When MoSSe (space group P3m1) is calculated with PBE+D3(BJ), the average volume per atom is 18.4 Å3/atom.
When Sn3Se2Te (space group P-3m1) is calculated with r2SCAN meta-GGA, the average volume per atom is 28.9 Å3/atom.
When RuPtPd2Si4 (space group Pm) is calculated with PET-OMat-S (machine-learned potential), the average volume per atom is 14.8 Å3/atom.
We ran DFT (PBE) on LaLuS3 (space group P21/m) and found that its average volume per atom is 24.8 Å3/atom.
When MnFeB2 (space group P21/m) is calculated with DFT (PBEsol), the average volume per atom is 7.9 Å3/atom.
We ran GFN1-xTB (tight binding) on aluminum arsenide and found that its average volume per atom is 21.7 Å3/atom. In the lab, it shows a volume of 22.67 Å³/atom (diffraction).
We ran optB88-vdW on yttrium tantalate (space group P-4m2) (at 3 GPa) and found that its average volume per atom is 11.3 Å3/atom. In the lab, YTaO4 (P2/c) at ambient pressure shows a volume of 12.25 Å³/atom (diffraction).
We ran PET-OMAD-S+D3(BJ) (machine-learned potential) on Sc2SeTe2 (space group R3m) and found that its average volume per atom is 25.2 Å3/atom.
We ran DFT-LDA on CdZn3Se2Te2 (space group Pm) (at 1.5 GPa) and found that its average volume per atom is 25.0 Å3/atom.
When niobium (space group Fm-3m) is calculated with DFT (PBEsol), the average volume per atom is 18.1 Å3/atom. When Nb (Im-3m) is measured, the volume is 17.98 Å³/atom (diffraction).
We ran PBE+D3(BJ) on pyrite copper disulfide (started as Pbca) and found that its average volume per atom is 15.7 Å3/atom. In experiments on it, the volume is 16.17 Å³/atom (diffraction).
We ran PET-OMAD-S (machine-learned potential) on Ga2NP (space group P3m1) and found that its average volume per atom is 15.5 Å3/atom.